Computed values

Compound & Symmetry & System & Functional & Result & experiment \\
\hline
Ta3W2Ru & P4/mmm & - & r2SCAN & unit-cell edge length a 3.200 Å; c 9.651 Å; crystallographic density Dx 17.00 g/cm^3; ⟨dNN⟩ 2.772 Å & - \\
SrGa4O7 & C2/c & -0.8% uniaxial strain along [001] & HSE06 & unit-cell edge length a 13.52 Å; lattice parameter b 9.256 Å; c 5.673 Å; crystallographic density Dx 4.645 g/cm^3; ⟨dNN⟩ 1.878 Å; min. O–1NN distance 1.799 Å & SrGa4O7 (C2/c): a = 13.462, b = 9.22, c = 5.708 Å (powder XRD, on the paper's own axes) \\
Bi₂CsF₇ & #65 & -0.75% uniaxial strain along [001] & HSE06 & unit-cell edge length a 7.315 Å; lattice parameter b 11.98 Å; c 4.520 Å; crystallographic density Dx 5.731 g/cm^3; ⟨dNN⟩ 2.392 Å; min. F–1NN distance 2.269 Å & - \\
FIrS & #160 & - & HSE06+D3 & unit-cell edge length a 3.338 Å; c 14.96 Å; crystallographic density Dx 8.398 g/cm^3; ⟨dNN⟩ 2.246 Å; mean nearest-neighbour (NN) distance of sulfur for a coordination number of 3 2.243 Å & - \\
CdHgMg₂Te₆Zn₂ & #3 & -1.2% biaxial strain in the (001) plane & HSE06 & unit-cell edge length a 4.495 Å; lattice parameter b 10.06 Å; c 7.617 Å; crystallographic density Dx 6.063 g/cm^3; ⟨dNN⟩ 2.756 Å; min. Mg–1NN distance 2.789 Å & - \\
Au₃Hf₂Pd & #99 & - & r2SCAN & unit-cell edge length a 3.521 Å; c 8.671 Å; crystallographic density Dx 16.28 g/cm^3; ⟨dNN⟩ 2.848 Å; mean nearest-neighbour (NN) distance of hafnium for a coordination number of 10 2.879 Å & - \\
CsO₄Rb₂Re & #82 & - & r2SCAN & unit-cell edge length a 6.540 Å; c 8.263 Å; crystallographic density Dx 5.207 g/cm^3; ⟨dNN⟩ 2.222 Å; min. Re–1NN distance 1.820 Å; maximum first-shell bond length around rhenium 1.820 Å & - \\
Mo₂NbW & #123 & - & r2SCAN & unit-cell edge length a 4.512 Å; c 3.190 Å; crystallographic density Dx 11.98 g/cm^3; ⟨dNN⟩ 2.763 Å & - \\
SrBi2O6 & P-31m & - & r2SCAN & unit-cell edge length a 5.585 Å; c 5.368 Å; crystallographic density Dx 6.888 g/cm^3; ⟨dNN⟩ 2.168 Å & a = 5.541, c = 5.34 Å (diffraction) \\
BaGaO₅Ta & #15 & - & r2SCAN & unit-cell edge length a 7.081 Å; lattice parameter b 9.457 Å; c 7.555 Å; crystallographic density Dx 6.719 g/cm^3; ⟨dNN⟩ 1.978 Å; angle β between the conventional lattice vectors a and c 113.9 deg & - \\
LaYBi2 & R-3m & - & r2SCAN & unit-cell edge length a 4.596 Å; c 22.44 Å; crystallographic density Dx 7.834 g/cm^3; ⟨dNN⟩ 3.220 Å; min. La–1NN distance 3.302 Å; maximum first-shell bond length around lanthanum 3.302 Å & - \\
AsBa₄BrClRh & #10 & +2% uniaxial strain along [010] & r2SCAN & unit-cell edge length a 7.975 Å; lattice parameter b 4.730 Å; c 8.151 Å; crystallographic density Dx 4.824 g/cm^3; ⟨dNN⟩ 3.193 Å; min. Rh–1NN distance 3.047 Å & - \\
Cr2InB2 & Cmmm & +3% uniaxial strain along [010] & r2SCAN & unit-cell edge length a 2.908 Å; lattice parameter b 12.82 Å; c 2.918 Å; crystallographic density Dx 7.340 g/cm^3; ⟨dNN⟩ 2.105 Å; min. In–1NN distance 2.723 Å & - \\
Co₂Fe₃ & #69 & - & PBEsol & unit-cell edge length a 2.792 Å; lattice parameter b 3.971 Å; c 19.76 Å; crystallographic density Dx 8.652 g/cm^3; ⟨dNN⟩ 2.415 Å; mean nearest-neighbour (NN) distance of cobalt for a coordination number of 8 2.422 Å & - \\
wurtzite zinc monoselenide & #186 & - & PBEsol & unit-cell edge length a 3.980 Å; c 6.540 Å; crystallographic density Dx 5.345 g/cm^3; ⟨dNN⟩ 2.441 Å; min. Zn–1NN distance 2.441 Å; maximum first-shell bond length around zinc 2.446 Å & a = 3.98, c = 6.53 Å (wurtzite), density 5.26 g/cm³ (wurtzite, 300 K) \\
FNPbSnSr₆ & #216 & - & HSE06 & unit-cell edge length a 10.48 Å; crystallographic density Dx 5.109 g/cm^3; ⟨dNN⟩ 2.780 Å & - \\
AgHfTi & #129 & - & r2SCAN & unit-cell edge length a 3.473 Å; c 9.282 Å; crystallographic density Dx 9.913 g/cm^3; ⟨dNN⟩ 2.840 Å & - \\
RbLiZnS2 & C2/c & - & r2SCAN & unit-cell edge length a 7.531 Å; lattice parameter b 11.18 Å; c 6.327 Å; crystallographic density Dx 3.301 g/cm^3; ⟨dNN⟩ 2.582 Å; angle β between the conventional lattice vectors a and c 123.1 deg & - \\
HfSeTe & #156 & - & r²SCAN+rVV10 & unit-cell edge length a 3.863 Å; c 6.510 Å; crystallographic density Dx 7.600 g/cm^3; ⟨dNN⟩ 2.740 Å; min. Hf–1NN distance 2.668 Å; maximum first-shell bond length around hafnium 2.884 Å & - \\
Ag3SO4F & P-43m & - & HSE06 & unit-cell edge length a 5.057 Å; crystallographic density Dx 5.632 g/cm^3; ⟨dNN⟩ 1.942 Å; mean nearest-neighbour (NN) distance of silver for a coordination number of 6 2.521 Å & - \\
gamma-indium(II) selenide & #160 & - & r²SCAN+D3(BJ) & unit-cell edge length a 4.024 Å; c 25.31 Å; crystallographic density Dx 5.442 g/cm^3; ⟨dNN⟩ 2.645 Å; min. In–1NN distance 2.644 Å; maximum first-shell bond length around indium 2.787 Å & a = 4.015 Å (rhombohedral), density 5.53 g/cm³ (rhombohedral) \\
elemental gallium (Ga) & #166 & - & r2SCAN & unit-cell edge length a 7.000 Å; crystallographic density Dx 5.343 g/cm^3; ⟨dNN⟩ 2.519 Å; mean nearest-neighbour (NN) distance of gallium for a coordination number of 6 2.624 Å & Ga (face-centred orthorhombic, Cmce): density 5.91 g/cm³ (293 K) \\
Al₃As₄Ga & #215 & - & r2SCAN & unit-cell edge length a 5.675 Å; crystallographic density Dx 4.093 g/cm^3; ⟨dNN⟩ 2.456 Å; min. Ga–1NN distance 2.462 Å; maximum first-shell bond length around gallium 2.462 Å & - \\
Hf₂N₄Zr₃ & #164 & - & r2SCAN & unit-cell edge length a 3.229 Å; c 13.19 Å; crystallographic density Dx 9.572 g/cm^3; ⟨dNN⟩ 2.271 Å & - \\